Ba6CdAu (I4/mmm)
functional: r2SCAN+rVV10
formation energy: -0.3 eV per atom

ZrPdAuTl (F-43m)
functional: r2SCAN meta-GGA
density: 13.05 g/cm^3
mean nearest-neighbour distance: 2.915 Å
unit-cell edge length a: 6.731 Å
average Tl-site bond length (8 nearest neighbors): 2.915 Å

NiCo2CuSn4 (C2/m)
functional: AM05
electronic density of states near the Fermi level (within about 0.2 eV): 0.643 states/eV per atom

PbTiAs2O8 (P-3)
functional: r2SCAN meta-GGA
remark: doubtful
electron band mass: 2.67 m0

Mn2Co3Al (Cmmm), +0.5% uniaxial strain parallel to [001]
functional: DFT (PBEsol)
cell volume per atom: 11 Å3/atom

NiRhAl4 (Cmmm)
functional: DFT (PBEsol)
electronic density of states near the Fermi level (within about 0.2 eV): 0.261 states/eV per atom

sodium cyanide (R3m)
functional: HSE12
theoretical band-gap energy: 7.5 eV

AgCuZnGeTe4 (I-4), (001) in-plane biaxial strain of -2%
functional: HSE06 hybrid DFT
remark: doubtful
theoretical band-gap energy: 0.4 eV

CdBe4S3Te2 (Imm2), shear strain of +2.25% between the [001] and [100] directions
functional: DFT (PBEsol)
electron band mass: 0.56 m0

Y2NbVO8 (I-4m2)
functional: DD-RSH-CAM
theoretical minimum direct band gap: 6.603 eV

Ag2Cu5 (R-3m)
functional: DFT (PBEsol)
electronic density of states near the Fermi level (within about 0.2 eV): 0.290 states/eV per atom
GH: 44.61 GPa
aggregate Young's modulus Y (VRH): 121.5 GPa
total energy with respect to the I4/mmm structure: 42.11 meV per atom
ν_VRH: 0.362
polycrystalline longitudinal sound velocity: 4.614 km/s

TaCo4Si5 (P4/mmm)
functional: HISS
theoretical band-gap energy: 0.0 eV

V3Te4Se2 (P3m1)
functional: MS0
electronic density of states near the Fermi level (within about 0.2 eV): 0.288 states/eV per atom
spin polarization ratio near the Fermi energy: 34.05 %
largest local magnetic moment (spin contribution): 1.387 μ_B

Bi2O2Se (I4/mmm)
functional: PET-OMat-S (machine-learned potential)
cell volume per atom: 19 Å3/atom
lab value: volume 18.49 Å³/atom (diffraction)

Hf4TeS (P-6m2), P-6m2 chemical order, 0% hetero-pairs
functional: r2SCAN meta-GGA
cell volume per atom: 21 Å3/atom

CsS3Br (R3m)
functional: DFT (PBEsol)
remark: doubtful
hole effective mass mh* harmonically averaged over directions: 2.370 m0

Cr3NiP4 (Cc)
functional: PBEsol+DMFT
highest long-lived on-site d-electron moment in the paramagnetic (PM) phase: 0.819 μ_B
largest instantaneous d-shell magnetic moment: 2.064 μ_B
QP mass enhancement: 1.620

C6H11NO5 (P1), +1.5% uniaxial strain along [010], other dimensions held
functional: r2SCAN+D3(BJ)
E_strained − E_unstrained: 0.287 meV per atom
σ_uniaxial (tensile > 0): 0.711 GPa

BeGa2Te4 (I-4), +2% biaxial strain parallel to (001), zero out-of-plane strain
functional: RS-DDH
theoretical band-gap energy: 1.6 eV

C6Cl4S6Os2 (C2/m), at 2 GPa
functional: DSH
theoretical band-gap energy: 3.5 eV

CaCu4SbAs (Cmmm), at 6 GPa
functional: r2SCAN meta-GGA
reflectance at 589 nm: 50.91 %
refractive index n (λ = 589 nm): 3.688
optical constant k at λ = 589 nm: 2.841
refractive index n (λ = 193 nm): 1.582
optical constant k at λ = 193 nm: 1.935

Zr4Rh4Sb3As (P-43m)
functional: SevenNet-l3i5 (machine-learned potential)
remark: without LO-TO splitting
maximum zone-center phonon frequency (no LO-TO splitting): 213 1/cm

NbMoS4 (P2/m)
functional: HSE06+D3(BJ)
theoretical band-gap energy: 0.0 eV

HfOI2 (R3m)
functional: vdW-DF-cx
cell volume per atom: 24 Å3/atom

Zr2AuGa3 (R-3m)
functional: DFT (PBEsol)
formation energy: -0.6 eV per atom

Ru3GaGe2 (P6/mmm)
functional: PBEsol+DMFT
highest long-lived on-site d-electron moment in the paramagnetic (PM) phase: 0.282 μ_B
largest instantaneous d-shell magnetic moment: 1.498 μ_B
QP mass enhancement: 1.330

GeF4 (I-43m), at 2 GPa
functional: r2SCAN+D3(BJ)
theoretical minimum direct band gap: 6.265 eV

WSe2 (P-6m2), +1.5% biaxial strain in the (0001) plane
functional: TM
hole effective mass mh* harmonically averaged over directions: 0.890 m0
lab value: WSe2 (monolayer, P63/mmc): hole mass 0.45 m_e (monolayer, temperature dependence of Shubnikov-de Haas oscillation amplitude)

Mn5Sn6 (Immm), constrained to the Mn5Ga6 lattice
functional: DFT (PBEsol)
magnetic moment per atom: 0.4 μB/atom

SrBaHfVO6 (F-43m)
functional: r2SCAN meta-GGA
formation energy: -3.4 eV per atom

La2OsRhSi4 (Amm2)
functional: vdW-DF-C09
electronic density of states near the Fermi level (within about 0.2 eV): 0.451 states/eV per atom

EuMg2 (P6/mmm)
functional: DFT (PBEsol)
cell volume per atom: 27 Å3/atom
lab value: EuMg2 (P63/mmc): volume 30.59 Å³/atom (diffraction)